DFT results

Compound  Symmetry  System  Method  Remark  Result  observed
Ba₂O₃Sc  Immm  [001] axis strained uniaxially by +0.75%  DFT (PBEsol)  -  N(E) within ~0.2 eV of E_F 0.136 states/eV per atom; E(ε) − E(0) 0.414 meV/atom; uniaxial stress (tension positive) 0.972 GPa  -
tetragonal zirconium(IV) oxide  -  -  r2SCAN meta-GGA  doubtful: two programs disagree under PBEsol  mean atomic volume 11.3 Å^3/atom  volume 11.13 Å³/atom (diffraction)
AsGaInN  R3m  -3% (0001) biaxial strain, out-of-plane dimension fixed  DFT-LDA  -  calculated band gap 0.00 eV  -
dilithium oxide  Pnma  [010] axis strained uniaxially by -0.5%  r2SCAN+D4  -  min. optical phonon freq. at Γ (imag. as negative) 162.4 cm⁻¹; ε_∞ (isotropic average) 2.865; mean long-wavelength refractive index 1.692  unstrained Li2O (Fm-3m): electronic permittivity 2.68 (infrared reflectivity), refractive index 1.644 (at 589 nm, handbook value)